CrCsS₂ (space group R-3m)
functional: DFT-PBEsol
magnetic moment per atom: 0.75 Bohr magnetons per atom

NbOS₅TaTl₂ (space group Pmmm), P = 1 GPa
functional: DFT-PBEsol
volume per atom: 20.6 A^3/atom

Al₂BaO₆Ti (space group P4/mmm)
functional: AM05
calculated bandgap energy: 0.40 eV

As₂In₃P (space group I-4m2)
functional: DFT-HSE06
calculated direct band gap: 0.468 eV
measured: As2In3P (alloy, F-43m): band gap = 0.7 eV (0 K, transmission edge and photoluminescence)